Calculated properties

A free-standing 2D crystal of trigonal NbSSe (space group P-3m1) (number of layers: 1) was studied in PBE+D3(BJ) (remark: doubtful), where its WF equals 5.84 eV.
Within DFT (PBE), the (110) surface plane of cubic MgAg<sub>2</sub>Al (space group Fm-3m) (6.9 Å thick film) is found to have a WF of 4.25 eV.
Within revPBE, the (100) surface plane of orthorhombic ordered NbAs<sub>0.5</sub>P<sub>0.5</sub> (space group Imm2) (5.1 Å thick film) is found to have a WF of 4.44 eV.
Experiment gives the (111) surface of Al (Fm-3m) a work function of 4.25 eV (fcc, (111) face). The (111) surface plane of Al (18.7 Å thick film) was studied in DFT-LDA, where its WF equals 4.24 eV.
As measured, TaS2 (P-3m1) has a work function of 5.2 eV. Within rVV10, a free-standing 2D crystal of 1T-TaS<sub>2</sub> (layer count 2) is found to have a WF of 5.22 eV.
Within DFT (PBEsol), the (001) surface plane of tetragonal Ti<sub>2</sub>NbN<sub>3</sub> (space group I4/mmm) (12.9 Å thick film) is found to have a WF of 3.14 eV.
Within DFT (r2SCAN), the (110) surface of YInN2 (space group P4/mmm) (7.2 Å film) is found to have a WF of 3.82 eV.
The (010) surface plane of orthorhombic WMoGe<sub>2</sub>Si<sub>2</sub> (space group Amm2) (7.0 Å thick film) was studied in r²SCAN+SOC, where its WF equals 4.36 eV.
Within rVV10, a free-standing 2D crystal of monoclinic PdTaNbSe<sub>6</sub> (space group Cm) (layer count 2) is found to have a WF of 5.30 eV.
Within DFT (PBE), the (111) surface plane of antifluorite Mg<sub>2</sub>Pb (12.0 Å thick film) is found to have a WF of 3.40 eV.
The (110) surface of Fe2PtNi (space group Pmmm) (6.3 Å film) was studied in DFT (PBEsol), where its WF equals 5.11 eV.
Within DFT (PBEsol), the (001) surface plane of β-SbO<sub>2</sub> (space group C2/c) (9.1 Å thick film) is found to have a WF of 6.35 eV.
Within DFT-LDA, the (010) surface plane of orthorhombic NiAuSn<sub>8</sub> (space group C222) (5.8 Å thick film) is found to have a WF of 4.34 eV.
Within DFT (r2SCAN), the (0001) surface of Ni3S2 (space group R32) (9.3 Å film) is found to have a WF of 5.33 eV.
The (10-10) surface plane of hexagonal Ta<sub>2</sub>NbN<sub>3</sub> (space group P-62m) (13.5 Å thick film) was studied in DFT (PBE), where its WF equals 4.71 eV.
Within PBE+D3(BJ), a free-standing 2D crystal of tetragonal CuSnO<sub>2</sub> (space group P4mm) (layer count 2) (remark: doubtful) is found to have a WF of 4.99 eV.
As measured, PtTe2 (1T, P-3m1) has a work function of 4.65 eV (single crystal, (001) face, ultraviolet photoelectron spectroscopy). The (10-10) surface plane of trigonal PtTe<sub>2</sub> (space group P-3m1) (14.0 Å thick film) was studied in WC, where its WF equals 4.91 eV.
The (010) surface of CoNiGe2 (space group Pmn21) (16.0 Å film) was studied in RPBE, where its WF equals 4.51 eV.
Within PBE+D3(BJ), a sheet of SnMoS4 (space group Cm) (2 layers) is found to have a WF of 5.91 eV.
Within DFT (PBEsol), the (010) surface plane of orthorhombic ordered Hf<sub>0.5</sub>Ti<sub>0.5</sub>Si (space group Pmc2<sub>1</sub>) (10.2 Å thick film) is found to have a WF of 3.98 eV.
In experiments on the (10-10) surface of Ru (P63/mmc), the work function is 4.6 eV (single crystal, (10-10) face, recommended from several methods). The (10-10) surface plane of Ru (14.1 Å thick film) was studied in DFT (PBE), where its WF equals 4.79 eV.
Within DFT-LDA, the (001) surface plane of NaCl-type GdSb (9.2 Å thick film) is found to have a WF of 4.15 eV.
Measurements on CoSi (P213) find a work function of 4.87 eV (polycrystal). Within DFT (PBE), the (110) surface plane of B2 CoSi (5.9 Å thick film) is found to have a WF of 4.94 eV.
Within PBEsol+D3(BJ), a (100) thin film of SiO<sub>2</sub> (~8 Å thick, outermost O replaced by Se) (remark: doubtful) is found to have a WF of 3.61 eV.